Simulation summary

[PET-MAD-S 1.6 (machine-learned potential)] SrRu2O6 in P-31m, +1.6% biaxial strain in the (10-10) plane (remark: without LO-TO splitting): maximum zone-center phonon frequency (no LO-TO splitting) = 643 cm^-1 [measured: unstrained SrRu2O6 (layered hexagonal, Ru honeycomb, P-31m): highest zone-centre phonon = 632.5 cm⁻¹ (powder, 300 K, polarized Raman)]
[LDA] Pb2Sn2S2TeSe in Pm, under uniaxial strain of +2.4% in the [100] direction (remark: without LO-TO splitting): maximum zone-center phonon frequency (no LO-TO splitting) = 253 cm^-1
[PBEsol] BiNa2KBr6 in R3, (0001)-plane biaxial strain: -0.8% (remark: without LO-TO splitting): maximum zone-center phonon frequency (no LO-TO splitting) = 167 cm^-1
[HSE06] MgBe3SeTe3 in R3m, under uniaxial strain of -2.4% in the [0001] direction (remark: without LO-TO splitting): maximum zone-center phonon frequency (no LO-TO splitting) = 559 cm^-1
[PBEsol] sodium sulfhydrate in I4/m (remark: without LO-TO splitting): maximum zone-center phonon frequency (no LO-TO splitting) = 2302 cm^-1
[HSE06] MgHgSe2 in Pmc2_1, +3.6% biaxial strain parallel to (001), zero out-of-plane strain (remark: without LO-TO splitting): maximum zone-center phonon frequency (no LO-TO splitting) = 251 cm^-1
[LDA] SnS2 in Fd-3m, -2.4% uniaxial strain along [001] (remark: without LO-TO splitting): maximum zone-center phonon frequency (no LO-TO splitting) = 323 cm^-1 [measured: unstrained SnS2 (P-3m1): highest zone-centre phonon = 339 cm⁻¹ (single crystal, room-temperature far-infrared reflectivity)]
[HSEsol] AlW in P4/mmm, using the TiAl cell parameters (remark: without LO-TO splitting): maximum zone-center phonon frequency (no LO-TO splitting) = 341 cm^-1
[PBEsol] tungsten dinitride in Fd-3m, (001)-plane biaxial strain: +3.6% (remark: without LO-TO splitting): maximum zone-center phonon frequency (no LO-TO splitting) = 1194 cm^-1
[PBEsol] BeLi2SiTe4 in I-4, at 6 gigapascals (remark: without LO-TO splitting): maximum zone-center phonon frequency (no LO-TO splitting) = 531 cm^-1
[PBEsol] Be2Zn4Se4STe in P1 (remark: without LO-TO splitting): maximum zone-center phonon frequency (no LO-TO splitting) = 476 cm^-1
[PET-OMat-S (machine-learned potential)] In2Ni6C in Fm-3m (remark: without LO-TO splitting): maximum zone-center phonon frequency (no LO-TO splitting) = 596 cm^-1
[PBEsol] B5N2As3 in R3m (remark: without LO-TO splitting): maximum zone-center phonon frequency (no LO-TO splitting) = 991 cm^-1
[HSE06] Al2InPAs2 in Immm, using the GaAl2PAs2 cell parameters (remark: without LO-TO splitting): maximum zone-center phonon frequency (no LO-TO splitting) = 318 cm^-1
[PET-OMAD-S (machine-learned potential)] GaInCu2Se2Te2 in C2, (001)-plane biaxial strain: -1.5% (remark: without LO-TO splitting): maximum zone-center phonon frequency (no LO-TO splitting) = 220 cm^-1
[r2SCAN] D03 GaFe3, strained +6.75% in shear between [001] and [110] (remark: without LO-TO splitting): maximum zone-center phonon frequency (no LO-TO splitting) = 325 cm^-1
[PET-OMAD-S (machine-learned potential)] GaW2C in R3m (remark: without LO-TO splitting): maximum zone-center phonon frequency (no LO-TO splitting) = 700 cm^-1
[PBEsol] SnTi2Sr3O9 in P-3m1, under uniaxial strain of -2.4% in the [11-20] direction (remark: without LO-TO splitting): maximum zone-center phonon frequency (no LO-TO splitting) = 840 cm^-1
[HSE06] Hf4N in Pm-3m, under uniaxial strain of -1.5% in the [001] direction (remark: without LO-TO splitting): maximum zone-center phonon frequency (no LO-TO splitting) = 511 cm^-1
[PBEsol] Al2InN3 in I-4m2 (remark: without LO-TO splitting): maximum zone-center phonon frequency (no LO-TO splitting) = 714 cm^-1
[PET-OMAD-S (machine-learned potential)] Pd3Sn in Pmmn (remark: without LO-TO splitting): maximum zone-center phonon frequency (no LO-TO splitting) = 209 cm^-1
[PBEsol] Cd4AuZr in P6/mmm, using the ZrAuZn4 cell parameters (remark: without LO-TO splitting): maximum zone-center phonon frequency (no LO-TO splitting) = 295 cm^-1
[r2SCAN] NaHg2GaS4 in I-42m (remark: without LO-TO splitting): maximum zone-center phonon frequency (no LO-TO splitting) = 348 cm^-1
[HISS+SOC] AuKBr2 in P6_3/mmc, using the KAuCl2 cell parameters (remark: without LO-TO splitting): maximum zone-center phonon frequency (no LO-TO splitting) = 280 cm^-1